{"formula": "orthorhombic potassium sodium phosphide KNa2P", "sg": "Pmmn", "xc": "HSE06", "theoretical E_gap [eV]": 0.93}
{"formula": "tetragonal Sc-Rh-Al compound ScRh3Al2", "sg": "P4/mmm", "xc": "r2SCAN", "theoretical E_gap [eV]": 0.00}
{"formula": "cubic copper telluride CuTe2", "sg": "Pa-3", "xc": "HSE06", "theoretical E_gap [eV]": 0.00, "experimental value": "band gap 0 eV (a metal, no gap)"}
{"formula": "K3NdSi2O7", "sg": "P63/mcm", "xc": "HSE06", "remark": "4f levels left out", "theoretical E_gap [eV]": 5.12}
{"formula": "monoclinic C4H10Cl4O2W", "sg": "Cc", "xc": "HSE06", "theoretical E_gap [eV]": 1.59}
{"formula": "rhombohedral Cd3IO6", "sg": "R-3", "xc": "r2SCAN", "theoretical E_gap [eV]": 1.30}
{"formula": "tetragonal Cs2MnBr2Cl4", "sg": "I4/mmm", "xc": "HSE06", "theoretical E_gap [eV]": 1.68}
{"formula": "monoclinic lithium thallium gallium iodide LiTl2GaI4", "sg": "P2/m", "xc": "HSE06", "theoretical E_gap [eV]": 1.94}
{"formula": "trigonal potassium sodium mercury fluoride K3Na2HgF9", "sg": "P-3m1", "xc": "r2SCAN", "theoretical E_gap [eV]": 0.05}
{"formula": "monoclinic platinum phosphide Pt3P2", "sg": "C2/c", "xc": "r2SCAN", "theoretical E_gap [eV]": 0.00}
{"formula": "orthorhombic barium magnesium hafnium selenide Ba2MgHfSe5", "sg": "Cmc21", "xc": "HSE06", "theoretical E_gap [eV]": 1.63}
{"formula": "tetragonal Mg-Ir-Ag-Zn compound Mg2Ir2AgZn5", "sg": "P4/mbm", "xc": "r2SCAN", "theoretical E_gap [eV]": 0.00}